compound	method	cell volume per atom [A^3/atom]	expt.
halite (sodium chloride)	DFT (PBE)	23.1	volume = 22.43 Å³/atom (diffraction)